Computed values

At the PET-OMAD-S+D3(BJ) (machine-learned potential) level, titanium dioxide (space group Fd-3m) (biaxial ε∥ = -1.5%, (001) plane) shows a cell volume per atom of 23.8 Å³ per atom. When unstrained TiO2 (P42/mnm) is measured, the volume is 10.41 Å³/atom (diffraction).
At the r2SCAN level, ScAlO3 (space group Cm) (remark: doubtful) shows a mh* (harmonic average over directions) of 1.708 m_e.
At the PBEsol level, Ta2Nb2CN3 (space group P4/mmm) (at p = 6 GPa) shows a density of states N(E) averaged over approximately EF ± 0.2 eV of 0.452 states/eV per atom.
According to LDA, CsLiNb2O6 (space group R3) (remark: doubtful: this method may have relaxed the cell to another structure than the given one) has a formation energy from the elements of -2.89 eV atom⁻¹.
According to PBE+D3(BJ), CdSe (space group Fm-3m) (started as Pnma) has a modulus of rigidity (Hill average) of 31.08 GPa, a Young's modulus E in the Hill approximation of 81.05 GPa, an elastic stiffness coefficient c11 of 123.8 GPa, an elastic stiffness coefficient c12 of 41.70 GPa, an elastic stiffness coefficient c44 of 24.80 GPa and an energy relative to the rock-salt phase of -0.26 meV atom⁻¹. When CdSe (P63mc) is measured, the shear modulus is 15.3 GPa and the Young's modulus is 50 GPa.
According to PBE, Pb2ZrTiO6 (space group P4mm) has a formation energy from the elements of -2.42 eV atom⁻¹.
At the PBEsol level, an atomically thin sheet of HfVSe4 (under an in-plane biaxial strain of +1%) shows an average nearest-neighbor distance of 2.542 Å, a height difference Δz between the highest and lowest atoms of 3.187 Å, a shortest Hf–neighbor distance in the first coordination shell of 2.628 Å and a maximum distance from Hf to its first-shell neighbors of 2.633 Å.
According to PBEsol, CaPd2P2 (space group I4/mmm) has a density of states N(E) averaged over approximately EF ± 0.2 eV of 0.360 states/eV per atom.
According to LDA, PbGe (space group F-43m) has a B0 of 45 GPa.
According to PET-OMat-S (machine-learned potential), PtCuAl3 (space group P3m1) has a B0 of 122 GPa.
According to PBEsol, dipotassium diselenide (space group P-62m) (remark: without LO-TO splitting) has a highest-frequency Γ mode without LO–TO splitting of 261 cm⁻¹.
At the r2SCAN level, 6H-silicon carbide (space group P63mc) (biaxial ε∥ = +1%, (0001) plane) shows a CBM effective mass of 0.45 m_e. When unstrained SiC (6H, P63mc) is measured, the electron mass is 0.69 m_e.
At the PBEsol level, Ga2CS (space group P3m1) (biaxial ε∥ = +3.6%, (10-10) plane) shows a lowest zone-centre optic mode frequency (negative when imaginary) of 97.60 cm⁻¹.
At the rigid-ion Morse (force field) level, Mg2TiGeO6 (space group R3) (biaxial ε∥ = +1.5%, (0001) plane) shows a cell volume per atom of 10.5 Å³ per atom.
At the LDA level, an atomically thin sheet of SnGeBi4Se8 (under an in-plane biaxial strain of -1.2%) (remark: doubtful) shows an electron affinity (EA) of 5.50 eV.
According to PBEsol, BeSnAs2 (space group R3m) has a cell volume per atom of 22.0 Å³ per atom.
At the PBEsol level, Zr2VRu3Si3 (space group Amm2) (-1.5% uniaxial strain along [100]) shows a maximum distance from Zr to its first-shell neighbors of 2.985 Å and a mean strain normal to the load axis of 0.525 %.
According to MACE-MPA-0 (machine-learned potential), LaYAl2O6 (space group P4/mmm) (remark: without LO-TO splitting) has a highest-frequency Γ mode without LO–TO splitting of 739 cm⁻¹.
At the PET-OMAD-S (machine-learned potential) level, CsCl-type cesium auride ([110] axis strained uniaxially by +1%) shows a cell volume per atom of 36.1 Å³ per atom. Experiment gives unstrained CsAu (Pm-3m) a volume of 38.71 Å³/atom (diffraction).
At the revPBE level, CoNiSi (space group F-43m) shows a total magnetic moment per atom of 0.50 μ_B/atom.
According to r2SCAN, AlBP2 (space group P3m1) (biaxial ε∥ = +1%, (0001) plane) has a CBM effective mass of 0.40 m_e.
According to PBEsol0, YScGaN3 (space group I4mm) (same cell size and shape as YScInN3) has a theoretical smallest valence-to-conduction band gap at the same k-point of 1.848 eV.
At the HSE06@PBE level, wurtzite magnesium telluride ([0001] axis strained uniaxially by +2.4%) shows a theoretical band gap of 3.00 eV. When unstrained MgTe (β, wurtzite, P63mc) is measured, the band gap is 3.49 eV (direct).
According to PBE+U, CsSrVO4 (space group P212121) has a total magnetic moment per atom of 0.00 μ_B/atom.
According to PBEsol+D3(BJ), Ga5AlN6 (space group R3) ([0001] axis strained uniaxially by -0.5%) has a CBM effective mass of 0.20 m_e.
At the r2SCAN level, fluorite-type cobalt disilicide (biaxial ε∥ = +1.2%, (001) plane) (remark: without LO-TO splitting) shows a highest-frequency Γ mode without LO–TO splitting of 353 cm⁻¹.
According to PBE0@PBE, WO3 (space group R-3c) (on the lattice of TeO3) has a theoretical band gap of 3.66 eV. Experiment gives unstrained WO3 (P21/c) a band gap of 2.6 eV (bulk).
At the PBEsol level, NaLiAsPN4 (space group I-4) shows a CBM effective mass of 0.52 m_e.
According to PBEsol, RuSi2 (space group I4/mmm) has a theoretical band gap of 0.00 eV.
According to PET-OMat-S+D3(BJ) (machine-learned potential), indium oxybromide (space group Pmmn) ([010] axis strained uniaxially by +4.5%) has a cell volume per atom of 21.9 Å³ per atom.
According to PBE, HfSnSi2O8 (space group I-4m2) ((001) in-plane biaxial strain of -3.6%, no out-of-plane cell relaxation) has an energy relative to the unstrained structure of 44.27 meV atom⁻¹ and a ⟨σ∥⟩ (tension positive) of -19.39 GPa.
According to r2SCAN, ordered Hf0.25Zr0.75S2 (space group P-43m) (remark: doubtful: it includes the strain energy of another functional's geometry) has a formation energy from the elements of -1.57 eV atom⁻¹.